Simulation summary

an optimally tuned hybrid with spin-orbit coupling gives Sr₂PO₃F₃ (Cc, No. 9) a computed band gap of 9.36 eV. HSE06 gives BeIn2At4 (P21) a computed band gap of 2.41 eV. r2SCANh predicts that Li₇N₂Cl (Imm2, No. 44) has a computed band gap of 3.14 eV. HSE06 gives HgO2 (Pbca) a computed band gap of 1.80 eV. HSEsol gives KAgS₂ (P4/mbm, No. 127) a computed band gap of 1.70 eV. HSE06 gives SrCaP₄O₁₂ (C2, No. 5) a computed band gap of 7.35 eV. DD-r2SCANH with spin-orbit coupling predicts that Zn₂Al₂TaN₅ (Cmc2₁, No. 36) has a computed band gap of 4.00 eV. r2SCAN+rVV10 predicts that CONBr (Cmc2₁, No. 36) has a computed band gap of 2.88 eV. HSE06 predicts that CsTh₂Te₆ (Amm2, No. 38) has a computed band gap of 0.00 eV. HSE06 gives zinc carbodiimide (R3̄m, No. 166) a computed band gap of 3.43 eV. In experiments on ZnCN2 (I-42d), the band gap is 4.32 eV (indirect gap). r²SCAN predicts that Ba₂MnUO₆ (Fm3̄m, No. 225) has a computed band gap of 0.36 eV. HSE06 gives NbVS4Cl4 (C2) a computed band gap of 2.28 eV. HSE06 predicts that HoScO3 (Cm) (remark: 4f levels left out) has a computed band gap of 5.29 eV. Experimentally, HoScO3 (Pnma) has a band gap of 5.95 eV (film, ellipsometry). r²SCAN predicts that Tl₃LuI₆ (C2, No. 5) has a computed band gap of 3.21 eV. r2SCAN+rVV10 predicts that copper tungsten sulfide (P4̄2m, No. 111) has a computed band gap of 1.46 eV. In experiments on Cu2WS4 (I-42m), the optical gap is 2.1 eV (roughly, at an unstated temperature, by diffuse reflectance, on a powder). HSEsol predicts that Cs₂HgZnF₆ (Fm3̄m, No. 225) has a computed band gap of 3.73 eV. HSE06 gives Mg₂ScAlSe₅ (P3̄m1, No. 164) a computed band gap of 0.70 eV. HSE06 gives VIBr (Pnma, No. 62) a computed band gap of 3.33 eV. PBE gives Li2GeTeO6 (R3) a computed band gap of 1.79 eV. Experiment gives it a band gap of 4.65 eV (powder, diffuse reflectance). r2SCAN0 predicts that strontium silicofluoride (R3̄m, No. 166) has a computed band gap of 11.64 eV. HSE06 gives cubic CsSnI3 (Pm-3m) a computed band gap of 0.66 eV. HSE06 gives trilithium vanadate (Cmcm, No. 63) a computed band gap of 5.63 eV. Measurements on Li3VO4 (Pmn21) find an optical gap of 3.87 eV (single crystal, UV-visible transmission edge). HSE06 predicts that Na₂Be₄SiP₂ (I4/mmm, No. 139) has a computed band gap of 0.65 eV. HSE06 gives AgB₅S₈ (Imm2, No. 44) a computed band gap of 2.17 eV.